With DFT-r2SCAN, we obtain for SbNbCl8 (space group C2/m, No. 12) (remark: doubtful: it includes the strain energy of another functional's geometry) a ΔE_f of -1.09 eV atom⁻¹. Calculations on BaSrSnTiO6 (space group Pmm2, No. 25) with GW (G₀W₀@PBE) yield a theoretical direct band gap of 4.989 eV. Calculations on HfPd5 (space group F-43m) with DFT-PBE yield a near-Fermi-level density of states (DOS, window half-width ≈ 0.2 eV) of 0.709 states/eV per atom. With SevenNet-0 (machine-learned potential), we obtain for Ga2AlAs3 (space group Cm, No. 8) an E − E(Cm order, 50% unlike pairs) of 2.952 meV/atom. Calculations on CsAuBr2Cl (space group Cm, No. 8) (under an applied pressure of 1 GPa) with DFT-PBE yield an atomic volume of 33.4 Å³ per atom. With DFT-PBE, we obtain for MoP2 (space group P63/mmc, No. 194) a lowest optical-branch frequency at the BZ center (negative for an imaginary mode) of 91.44 1/cm. With HSE06@PBE, we obtain for pyrite-type HAlO2 (relaxed from P213) a theoretical bandgap energy of 7.34 eV. As measured, unstrained TiGe2 (Fddd) has a volume of 15.97 Å³/atom (diffraction). With DFT-r2SCAN, we obtain for C54 TiGe2 (space group Fddd) (-0.75% biaxial strain in the (001) plane) an atomic volume of 15.7 Å³ per atom. With PET-OMat-S (machine-learned potential), we obtain for MgNi2Ga (space group Fm-3m, No. 225) a Voigt–Reuss–Hill shear modulus of 35.59 GPa, a Young's modulus (Voigt–Reuss–Hill average) of 97.39 GPa, a C11 of 134.5 GPa, a C12 of 117.3 GPa, a C44 of 82.00 GPa and a ν_H of 0.368. Calculations on Ag2CuAl (space group P3m1, No. 156) with DFT-PBEsol yield a unit-cell edge length a of 2.830 angstrom, a cell parameter along the c axis of 8.670 angstrom, a calculated density of 8.457 g/cm³, a mean nearest-neighbour (NN) spacing of 2.620 angstrom, a shortest Cu–neighbor distance in the first coordination shell of 2.520 angstrom and a longest Cu–neighbour distance in the first coordination sphere of 2.830 angstrom. Calculations on hexagonal close-packed Os (+3% (11-20) biaxial strain, out-of-plane dimension fixed) with SevenNet-l3i5 (machine-learned potential) yield a lowest optical-branch frequency at the BZ center (negative for an imaginary mode) of 101.6 1/cm. Measurements on unstrained Sb2Te3 (R-3m) find a volume of 31.24 Å³/atom (diffraction). With PBE+D3(BJ), we obtain for Sb2Te3 (space group R-3m) (+1.5% uniaxial strain along [11-20]) an atomic volume of 31.6 Å³ per atom. With rev-vdW-DF2, we obtain for In4Se3S (space group Cm, No. 8) a ΔE_f of -0.51 eV atom⁻¹. Calculations on ScCuOTe (space group Pmm2, No. 25) (+3% biaxial strain parallel to (001)) with DFT-PBEsol yield an atomic volume of 18.2 Å³ per atom. Calculations on 3C-Ag with DFT-PBEsol yield an avg. Fermi velocity v_F of 14.12 10⁵ m/s. Calculations on ScInTe3 (space group P3m1) with DFT (LDA) yield an atomic volume of 32.8 Å³ per atom. With PBE0@PBE, we obtain for an atomically thin sheet of ZrS2 (uniaxial strain ε_xx = +1.5%, x ∥ shortest lattice vector) a theoretical bandgap energy of 2.89 eV. Calculations on Hf2Nb3N5 (space group R-3m, No. 166) (under an applied pressure of 20 GPa) with DFT-PBEsol yield a near-Fermi-level density of states (DOS, window half-width ≈ 0.2 eV) of 0.364 states/eV per atom. As measured, SiO2 (phase not stated) has a band gap of 9.0 eV (indirect). Calculations on SiO2 (space group Cc, No. 9) with TPSS yield a theoretical bandgap energy of 6.24 eV. With PBE+D3(BJ), we obtain for TaReS2Se2 (space group P-6m2, No. 187) a near-Fermi-level density of states (DOS, window half-width ≈ 0.2 eV) of 0.735 states/eV per atom. Calculations on CoNiGeSi (space group P21/m, No. 11) (+2% biaxial strain parallel to (010)) with DFT-PBEsol yield a near-Fermi-level density of states (DOS, window half-width ≈ 0.2 eV) of 0.379 states/eV per atom, an energy difference ΔE with respect to the unstrained lattice of 4.079 meV/atom and a ⟨σ_∥⟩ (tension positive) of 2.559 GPa. Calculations on W3VS8 (space group Pmm2, No. 25) with PET-OMat-S (machine-learned potential) (remark: doubtful: it includes the strain energy of another functional's geometry) yield a ΔE_f of -0.82 eV atom⁻¹. Calculations on ZrRuBi (space group P-62m, No. 189) with DFT-PBEsol yield a ΔE_f of -0.14 eV atom⁻¹. Calculations on SnPd2Te4Se2 (space group P3m1, No. 156) with DFT-PBE yield a near-Fermi-level density of states (DOS, window half-width ≈ 0.2 eV) of 0.457 states/eV per atom.